Within DFT-PBEsol, Ta3CrRu4 intermetallic (Im-3m, no. 229) (remark: without LO-TO splitting) is found to have a highest optical phonon frequency at Γ of 241 cm-1.
beryllium zinc selenide (BeZn2Se3) (Imm2, no. 44) was studied in DFT-PBEsol (remark: without LO-TO splitting), where its highest optical phonon frequency at Γ equals 493 cm-1. Measurements on BeZn2Se3 (alloy, F-43m) find a highest zone-centre phonon of 466 cm⁻¹ (Raman backscattering).
Within r2SCAN0, Zn2SeTe (R3m, no. 160) ((0001) biaxial strain, ε∥ = +3%, ε⊥ = 0) is found to have a theoretical energy gap of 2.4 eV. Experiment gives unstrained ZnSe0.5Te0.5 (alloy, F-43m) a band gap of 2.12 eV.
Within WC, CsBeAs (P63/mmc) (remark: without LO-TO splitting) is found to have a highest optical phonon frequency at Γ of 523 cm-1.
potassium tantalum fluoride (KTaF6) (Fm-3m, no. 225) (constrained to the TlTaF6 lattice) was studied in DFT-r2SCAN (remark: doubtful: two programs disagree under PBEsol), where its softest optical mode frequency at q = 0 (negative if unstable) equals 47.17 cm-1.
Ca3Y intermetallic (Pm-3m, no. 221) was studied in HSE12, where its softest optical mode frequency at q = 0 (negative if unstable) equals 118.1 cm-1.
Within DFT-r2SCAN, hafnium zirconium titanium nitride (HfZr2TiN2) (Amm2, no. 38) is found to have a cell volume per atom of 15 Å^3/atom.
AgPdH3 (P63/mmc) was studied in DFT (LDA), where its near-Fermi-level density of states (DOS, window half-width ≈ 0.2 eV) equals 0.136 states/eV per atom.
Within DFT-PBEsol, Ti2CGe MAX phase (P63/mmc, no. 194) (biaxially strained by +1% in the (10-10) plane) is found to have an electrical resistivity at 300 K of 17 μΩ-cm. As measured, unstrained Ti2CGe (211 MAX phase, P63/mmc) has a resistivity of 30 μΩ cm (300 K).
Sn2PtS3Se3 (P3m1) (-2.4% uniaxial strain along [0001]) was studied in rVV10, where its cell volume per atom equals 23 Å^3/atom.
TiVAl6 (P4/mmm) was studied in DFT-r2SCAN, where its electrical resistivity at 300 K equals 19 μΩ-cm.
InGa2AlAs4 (Pmm2) was studied in DFT-HSE06, where its theoretical energy gap equals 1.3 eV.
Within HISS, hafnium selenide (HfSe3) (P21/m, no. 11) (biaxially strained by -0.5% in the (001) plane) is found to have a theoretical energy gap of 1.2 eV. Measurements on unstrained HfSe3 (P21/m) find a band gap of 1.02 eV.
Nb3Co2Cu intermetallic (P-3m1, no. 164) (+1% axial strain in the [11-20] direction) was studied in r2SCAN+rVV10, where its cell volume per atom equals 14 Å^3/atom.
Within DFT-HSE06, RbKMg2As2 (P4mm) is found to have a theoretical energy gap of 1.8 eV.
Within rev-vdW-DF2, Rb2CdF2I2 (I4/mmm, no. 139) (biaxially strained by -1% in the (001) plane) is found to have a cell volume per atom of 29 Å^3/atom.
NaSr2NSe (P4/mmm) was studied in DFT-PBEsol, where its cell volume per atom equals 24 Å^3/atom.
Within DFT-PBEsol, yttrium sulfide (Y2S3) (C2/m, no. 12) is found to have a ⟨ε∞⟩ of 6.359 and a long-wavelength index of refraction (isotropic average) of 2.522. Experiment gives Y2S3 (P21/m) a refractive index of 2.61 (at 589 nm).
Within MACE-MPA-0 (machine-learned potential), Pd5Sn intermetallic (R32, no. 155) (remark: without LO-TO splitting) is found to have a highest optical phonon frequency at Γ of 189 cm-1.
Within DFT-r2SCAN, Ni2AgAl3 intermetallic (P4/mmm, no. 123) is found to have a volumetric mass density of 6.425 g/cm³, a mean NN distance of 2.527 Å, an a-axis length of 2.872 Å, a c of 9.597 Å and a mean Ni-site bond distance (CN = 8) of 2.478 Å.
Within DFT-r2SCAN, manganese rhodium boride (Mn2RhB2) (Cmmm, no. 65) is found to have a net magnetization of 1.3 Bohr magnetons per atom.
antiperovskite Co3InN was studied in DFT-r2SCAN, where its cell volume per atom equals 11 Å^3/atom.
Within PBEsol on HSE06 bands + spin-orbit coupling, zinc oxide (ZnO) (R3m, no. 160) (+1.5% axial strain in the [0001] direction) is found to have an isotropically averaged electron mobility μe at 300 K of 368.2 cm²/Vs and an electron mobility μe in the loading direction at T = 300 K of 376.9 cm²/Vs. In the lab, unstrained ZnO (adamantine, P63mc) shows an electron mobility of 200 cm²/(V s) (300 K, Hall mobility).
cesium lithium aluminum chloride (Cs2LiAlCl6) (Fm-3m, no. 225) (biaxially strained by +2.25% in the (111) plane) was studied in PET-OMAD-S+D3(BJ) (machine-learned potential), where its E_strain equals 4.576 meV per atom and its mean in-plane stress σ∥ (positive = tensile) equals 1.308 GPa.
Ni5GeGa (P4/mmm) was studied in BLYP, where its near-Fermi-level density of states (DOS, window half-width ≈ 0.2 eV) equals 1.052 states/eV per atom.
Fr2Rb2CuAg3Te4 (Cm, no. 8) was studied in SCAN+rVV10 (remark: doubtful: it includes the strain energy of another functional's geometry), where its heat of formation equals -0.7 eV atom⁻¹.
MgAg2SiTe4 (I-42m, no. 121) was studied in DFT-HSE06 (remark: without LO-TO splitting), where its highest optical phonon frequency at Γ equals 363 cm-1.
IrAl2 (P-62m) was studied in HSE03, where its theoretical energy gap equals 0.0 eV.
Cs2NaAlBr3F3 (Fmm2, no. 42) was studied in DFT (LDA), where its cell volume per atom equals 25 Å^3/atom.
Zn2Ga2Sn2Bi5Sb (C2, no. 5) was studied in DFT-PBEsol, where its cell volume per atom equals 33 Å^3/atom.
cadmium zinc telluride (CdZnTe2) (Pmc21, no. 26) was studied in PET-MAD-S 1.6 (machine-learned potential), where its cell volume per atom equals 32 Å^3/atom.
Within PET-OMAD-S (machine-learned potential), Sn7S3Se4 (R3m) is found to have a softest optical mode frequency at q = 0 (negative if unstable) of 22.74 cm-1.